Task: estimate the DFT (PBE) result for ordered Ta₁.₅Nb₀.₅CN (P3m1) (-1% uniaxial strain parallel to [0001]).
Answer: a-axis length 3.283 Å, c lattice constant 11.70 Å, density ρ 10.46 g/cm³, mean nearest-neighbor separation 2.040 Å, min. Ta–1NN distance 2.024 Å and distance from Ta to its farthest first-shell neighbor 2.103 Å

Q: What does WC give for magnesium manganite (MgMn₂O₄) (Cmc2₁)?
A: The largest local spin magnetic moment μ_spin is 3.374 Bohr magnetons.

As measured, Ge (P63/mmc) has a = 3.986, c = 6.577 Å (nanostructure, synchrotron X-ray diffraction). As measured, unstrained Ge (α, Fd-3m) has a density of 5.32 g/cm³.
Q: What does DFT (PBEsol) give for hexagonal-diamond germanium (P6₃/mmc) (ε_biax = +1.2% in the (0001) plane)?
A: The a-axis length is 4.054 Å, the c lattice constant is 6.580 Å, the density ρ is 5.151 g/cm³, the mean nearest-neighbor separation is 2.477 Å, the min. Ge–1NN distance is 2.477 Å and the distance from Ge to its farthest first-shell neighbor is 2.478 Å.

Task: estimate the DFT (PBEsol) result for PbCd₃S₂Se₂ (Cm) (ε_biax = +2% in the (100) plane) (remark: doubtful: the gap is so narrow that the bands may be inverted).
Answer: CBM effective mass 0.24 m_0